{"formula": "tetragonal Hf₄WN₄", "sg": "I4/m", "case": "+2.4% isotropic strain within the (100) plane", "xc": "DFT (r2SCAN)", "volume [Å³ per atom]": 12.6}
{"formula": "hexagonal TiS", "sg": "P-6m2", "xc": "DFT (r2SCAN)", "volume [Å³ per atom]": 14.9, "experiment": "TiS (R-3m): volume = 14.86 Å³/atom (diffraction)"}
{"formula": "rhombohedral Bi₃InS₆", "sg": "R-3m", "case": "R-3m configuration, 0% heteroatomic pairs", "xc": "PET-OMat-S+D3(BJ) (machine-learned potential)", "volume [Å³ per atom]": 24.6}
{"formula": "cubic TiMnIrGe", "sg": "F-43m", "xc": "DFT (LDA)", "volume [Å³ per atom]": 12.8}
{"formula": "Mn2Pd3Ni", "sg": "C2/m", "case": "-2.4% uniaxial strain along [010]", "xc": "PET-OMat-S (machine-learned potential)", "volume [Å³ per atom]": 14.2}
{"formula": "Ag2CdSiSe2Te2", "sg": "Fmm2", "case": "+1% biaxial strain in the (001) plane", "xc": "DFT (PBEsol)", "volume [Å³ per atom]": 27.9}
{"formula": "Pt3Tl7", "sg": "Im-3m", "xc": "DFT (PBEsol)", "volume [Å³ per atom]": 23.1}
{"formula": "Sn4PbHgSe6", "sg": "C2/m", "xc": "TPSS", "volume [Å³ per atom]": 27.3}